r2SCAN+rVV10 gives C6H4Cl2N2O (C2/c) a volume of 11 Å³/atom. Experimentally, it has a volume of 12.30 Å³/atom (298 K, diffraction).